1. CoNiCu (space group Imm2), (010) surface, 3.6 Å film: PBEsol net spin moment 0.83 Bohr magnetons per atom
2. FeCl2 (space group P42/mnm), (100) surface, 8.9 Å film: LDA (remark: not the ground state) net spin moment 1.33 Bohr magnetons per atom
3. L12 Fe3Al (111), 4.2 Å thick layer: LDA net spin moment 1.83 Bohr magnetons per atom
4. zirconium nitride (ZrN), (10-10) surface slab, approximately 8 Å thick, with Mo on the outermost Zr sites: PBEsol net spin moment 0.11 Bohr magnetons per atom
5. Pb2TiBeCa (100) (space group #129), 9.0 Å thick layer: r2SCAN net spin moment 0.00 Bohr magnetons per atom
6. VLi6Br7Cl (space group #107): PBE net spin moment 0.20 Bohr magnetons per atom
7. AlRhCo (11-20) (space group #156), 5.4 Å thick layer: revPBE net spin moment 0.62 Bohr magnetons per atom
8. CrNi3 (space group I4/mmm), (100) surface, 5.2 Å film: PBEsol (remark: not the ground state) net spin moment 0.49 Bohr magnetons per atom
9. bcc iron (001) (space group #229), 9.9 Å thick layer: PBE net spin moment 2.54 Bohr magnetons per atom
10. VTiHf2O8 (space group #8): r2SCAN net spin moment 0.08 Bohr magnetons per atom
11. MnP2GeSe6 (space group #5), 2D sheet, 2-layer stack: LDA net spin moment 0.50 Bohr magnetons per atom
12. ordered Zn0.5Cd0.5Ni2O4 (space group #216): PBE net spin moment 0.29 Bohr magnetons per atom
13. NbVO4 (space group #44): RPBE net spin moment 0.33 Bohr magnetons per atom
14. L12 Ni3Pt (111), 10.6 Å thick layer: PBEsol net spin moment 0.64 Bohr magnetons per atom
15. iron palladium (FePd) (space group #194), (10-10) face, 6.9 Å thick layer: PBEsol net spin moment 1.65 Bohr magnetons per atom
16. Fe3Ni2 (space group R-3m): PBE net spin moment 1.87 Bohr magnetons per atom [observed: Fe0.6Ni0.4 (alloy, Fm-3m): saturation moment per atom 1.78 μB (magnetisation)]
17. Ni2FeMn (100) (space group #119), 3.6 Å thick layer: LDA net spin moment 2.16 Bohr magnetons per atom
18. CuNi2 (space group #164): PBE net spin moment 0.29 Bohr magnetons per atom
19. copper (Cu), (0001) surface slab, approximately 14 Å thick, with Co on the outermost Cu sites: LDA net spin moment 0.46 Bohr magnetons per atom
20. Al2NiMn (110) (space group #123), 4.0 Å thick layer: r2SCAN net spin moment 1.02 Bohr magnetons per atom
21. L10 NiPt (space group P4/mmm), (110) surface, 3.8 Å film: PBE net spin moment 0.65 Bohr magnetons per atom
22. Co, (0001) film, about 12 Å thick, with Ir for the outermost Co: PBEsol net spin moment 1.19 Bohr magnetons per atom
23. Pt3Gd (111) (space group #221), 11.8 Å thick layer: rev-vdW-DF2+U net spin moment 1.77 Bohr magnetons per atom
24. L11 CuNi (10-10), 5.7 Å thick layer: AM05 net spin moment 0.19 Bohr magnetons per atom
25. trimanganese silicide (Mn3Si) (space group #225): r2SCAN net spin moment 1.72 Bohr magnetons per atom
26. iron monoboride (FeB) (space group #63), (001) face, 5.9 Å thick layer: PBEsol net spin moment 0.71 Bohr magnetons per atom
27. LaGdO3 (11-20) (space group #156), 5.7 Å thick layer: PBEsol net spin moment 1.40 Bohr magnetons per atom
28. CuCo (100) (space group #12), 14.4 Å thick layer: PBE net spin moment 0.83 Bohr magnetons per atom
29. TiTaO4 (space group #65): PBE net spin moment 0.11 Bohr magnetons per atom
30. AlNiCo2 (100) (space group #139), 7.1 Å thick layer: PBE net spin moment 0.78 Bohr magnetons per atom
31. rhombohedral chromium(III) chloride, 2D sheet, 2-layer stack: LDA (VWN)+U net spin moment 0.75 Bohr magnetons per atom
32. C40 vanadium disilicide (0001), 6.3 Å thick layer: PBEsol net spin moment 0.26 Bohr magnetons per atom